DFT results

1. Ag$_{3}$Ga [R-3m]: PBEsol volume 16 Å³ per atom
2. Ni2CuZn [Fm-3m]: MACE-MPA-0 (machine-learned potential) volume 12 Å³ per atom
3. Sc$_{2}$In [P6$_{3}$/mmc]: PBEsol volume 22 Å³ per atom
4. HfNbAlC [P-3m1]: PET-MAD-S 1.6 (machine-learned potential) volume 15 Å³ per atom
5. chalcopyrite ZnGeAs2 [I-42d]: PBEsol volume 22 Å³ per atom [experiment: volume = 22.40 Å³/atom (diffraction)]
6. SiC [R-3m]: Tersoff (force field) volume 11 Å³ per atom [experiment: SiC (R3m): volume = 10.35 Å³/atom (diffraction)]
7. Pt$_{3}$Pd$_{2}$ [C2/m]: MACE-MPA-0 (machine-learned potential) volume 15 Å³ per atom
8. ScCu$_{2}$AlO$_{4}$ [C2/m]: PBEsol volume 11 Å³ per atom
9. Si$_{7}$Ge [P-43m]: PET-OMat-S (machine-learned potential) volume 21 Å³ per atom
10. SrLaI$_{4}$ [C2/c]: PET-OMat-S (machine-learned potential) volume 40 Å³ per atom [experiment: volume = 38.87 Å³/atom (diffraction)]
11. SrHfPt2Bi2 [R3m]: PBEsol volume 25 Å³ per atom
12. dititanium carbide (Ti$_{2}$C) [I4$_{1}$/amd]: PBEsol volume 13 Å³ per atom
13. SrCa2F6 [I4/mmm]: PET-MAD-S 1.6 (machine-learned potential) volume 14 Å³ per atom
14. zincblende mercury selenide [F-43m]: LDA volume 28 Å³ per atom [experiment: volume = 27.98 Å³/atom (diffraction)]
15. AlIn$_{2}$NP$_{2}$ [Pm]: PBEsol volume 20 Å³ per atom
16. MgHgTe$_{2}$ [P-4m2]: PET-OMat-S (machine-learned potential) volume 36 Å³ per atom